Q: What does r2SCAN give for monoclinic YTaO4 (yttrium tantalate) [P2/c] (in the unit cell of TiTaO4)?
A: The computed lowest direct bandgap is 4.724 eV.
When unstrained YTaO4 (C2/c) is measured, the band gap is 5.0 eV (transmittance).

Q: What does HSE06 give for SrMgNi2Si2 [P-3m1] (on the lattice of SrMgPt2Si2)?
A: The electronic DOS in a window of about ±0.2 eV centered on the Fermi energy is 0.299 states/eV per atom.

Q: What does r2SCAN give for La4Pd5In [P4/mmm]?
A: The formation energy is -0.72 eV/atom.

Q: What does r2SCAN give for nickeline (NiAs) [P63/mmc] (+2.25% biaxial strain in the (0001) plane)?
A: The electronic DOS in a window of about ±0.2 eV centered on the Fermi energy is 0.567 states/eV per atom, the average Fermi velocity is 5.462 10⁵ m/s, the energy difference ΔE with respect to the unstrained lattice is 11.22 meV per atom and the average in-plane stress (tensile positive) is 5.407 GPa.

Task: estimate the PBEsol+DMFT result for orthorhombic LaRuIrAsP [Imm2].
Answer: long-time d-shell moment in the paramagnet (maximum over sites) 0.000 μB, maximum equal-time d-shell moment 1.451 μB and quasiparticle mass renormalization 1.034

Task: estimate the r2SCAN result for Ga2SiSe [I-42d].
Answer: strong optical absorption onset E_onset at 10 μm⁻¹ 2.069 eV, optical reflectivity at a wavelength of 589 nm 40.68 %, index of refraction at 589 nm 4.451, extinction coefficient k at 589 nm 0.545, index of refraction at 193 nm 1.307 and extinction coefficient k at 193 nm 2.562

Q: What does PBEsol give for cubic NbRh7 [Fm-3m]?
A: The a is 7.633 angstrom, the density ρ is 12.15 g/cc and the mean nearest-neighbor separation is 2.699 angstrom.

Task: estimate the r2SCAN result for tetragonal Sr2CdH6 [I4/mmm].
Answer: density ρ 4.188 g/cc, mean nearest-neighbor separation 2.161 angstrom, a 4.090 angstrom, lattice parameter c 13.93 angstrom and mean bond length between the Sr site and its 4 nearest neighbours 2.435 angstrom

Q: What does PBEsol give for monoclinic PbTiGe2O7 [C2] (remark: doubtful)?
A: The effective mass of electrons is 2.54 m0.

Task: estimate the HISS result for monoclinic C2H4N2NiS4 [P21/c] (remark: doubtful).
Answer: effective mass of electrons 2.66 m0

Q: What does PBEsol give for tetragonal Mn4Pt5 [I4/mmm]?
A: The magnetic moment is 1.80 Bohr magnetons per atom.

Q: What does rev-vdW-DF2 give for BrI [F-43m]?
A: The formation energy is 0.25 eV/atom.
In experiments on BrI (Cmc21), the formation enthalpy is -10.5 kJ/mol, or -0.0544 eV/atom (298 K).

Task: estimate the r2SCAN result for NbV2Si6 [C222].
Answer: average volume per atom 13.2 Å^3/atom

Q: What does DD-r2SCANH give for orthorhombic Ag2BiSbS2Cl4 [Amm2]?
A: The computed lowest direct bandgap is 1.910 eV and the median optical transition energy is 5.946 eV.

Task: estimate the r2SCAN result for AgInSe2 [P42/m] (-1% uniaxial strain along [100]) (remark: doubtful).
Answer: hole effective mass (harmonic mean over directions) 0.834 m0

Task: estimate the r2SCAN+rVV10+SOC result for C2H4O2SSe [Pc].
Answer: average volume per atom 11.4 Å^3/atom
In experiments on it, the volume is 11.87 Å³/atom (173 K, diffraction).